compound, symmetry, functional, cell volume per atom [Å^3/atom], experimental value
PdAu8, I4/mmm, EAM (force field), 16.7, -
CuLaSe3Sr, "P21/m, no. 11", hybrid DFT (HSE06), 27.7, -
AlCuPt, "F-43m, no. 216", DFT-PBEsol, 16.2, -
AlNa2ScTe4, "P2/m, no. 10", PET-OMat-S (machine-learned potential), 28.7, -
PtAg3, R-3m, MACE-MPA-0 (machine-learned potential), 17.1, -
NbPt3, "Pmmn, no. 59", DFT-PBEsol, 15.4, NbPt3 (P21/m): volume = 15.35 Å³/atom (diffraction)
BiMnO6Sr2, "C2/m, no. 12", DFT (r2SCAN), 13.2, -
AgRuScY, "P4mm, no. 99", DFT (r2SCAN), 19.9, -
In2Ir2Sr, "P4/nmm, no. 129", PET-MAD-S 1.6 (machine-learned potential), 22.7, -
MgZn2-type LuRe2, -, DFT (r2SCAN), 17.9, -
AsClSe, "P21/m, no. 11", MACE-MPA-0+D3(BJ) (machine-learned potential), 25.4, -
Au4Ba3Pd4Pt, "P2, no. 3", DFT (r2SCAN), 21.6, -
Dy2IrRu3Si4, C222, DFT-PBEsol, 16.2, -
Co5Ni2Ru3, "Cm, no. 8", MACE-MPA-0 (machine-learned potential), 11.9, -
Al2CIn, "C2/m, no. 12", hybrid DFT (HSE06), 15.9, -
CGaSc2Y, "P4/mmm, no. 123", r²SCAN+D3(BJ), 19.3, -
Al8As4GaInSb6, "Pm, no. 6", DFT-PBEsol, 27.1, -
AgAl4Cu2, "Fmm2, no. 42", DFT (r2SCAN), 14.6, -
Cu3BiTe4, Fmm2, DFT-PBEsol, 27.8, -
HgMgSe2Te2Zn2, "Pm, no. 6", B1WC, 27.5, -
Y2InSn2, P4/mbm, PET-OMat-S (machine-learned potential), 27.2, -
PdPt2Sn6, "P-3m1, no. 164", PET-OMat-S (machine-learned potential), 23.4, -
BiSn4Te5, "I4/m, no. 87", DFT (r2SCAN), 32.6, -
C3Hf4N, "P4/mmm, no. 123", DFT (r2SCAN), 12.3, -